Simulation summary

B20 FeSi
functional: SevenNet-l3i5 (machine-learned potential)
bulk modulus K: 188 GPa
measured: bulk modulus 176 GPa (B20, single crystal, single-crystal X-ray diffraction)

trigonal Cu₃CdO₄ [P3m1, No. 156]
functional: PET-OMat-S (machine-learned potential)
bulk modulus K: 116 GPa

rhombohedral ZnAg₂Li₄Ge [R3m, No. 160]
functional: SevenNet-0 (machine-learned potential)
bulk modulus K: 45 GPa

Ruddlesden-Popper TiSr₂O₄ [I4/mmm, No. 139], at 4 GPa
functional: PET-OMat-S (machine-learned potential)
bulk modulus K: 145 GPa

TlAlPAs [P3m1]
functional: DFT-r2SCAN
bulk modulus K: 64 GPa

tetragonal ordered Sc₀.₅In₀.₅N [P4/mmm, No. 123]
functional: MACE-MPA-0 (machine-learned potential)
bulk modulus K: 181 GPa

cubic GeTe [Fm-3m, No. 225]
functional: DFT-PBE
bulk modulus K: 49 GPa
measured: GeTe (R3m): bulk modulus 36.7 GPa (resonant ultrasound spectroscopy at room temperature)

tetragonal YScN₂ [P4/mmm, No. 123]
functional: DFT (LDA)
bulk modulus K: 196 GPa

orthorhombic SnMg₂Se₃ [Immm, No. 71]
functional: DFT-PBEsol
bulk modulus K: 60 GPa

rocksalt InN, on the lattice of ScN
functional: MACE-MPA-0 (machine-learned potential)
bulk modulus K: 321 GPa
measured: InN (rock-salt, Fm-3m): bulk modulus 163 GPa (high-pressure phase, zero-pressure value, energy-dispersive XRD)

monoclinic Al₂ScInSe₆ [Cm, No. 8]
functional: MACE-MPA-0+D3(BJ) (machine-learned potential)
bulk modulus K: 51 GPa

orthorhombic ordered Mg₀.₅Zn₀.₅Ge₂O₅ [Amm2, No. 38]
functional: SevenNet-0 (machine-learned potential)
bulk modulus K: 166 GPa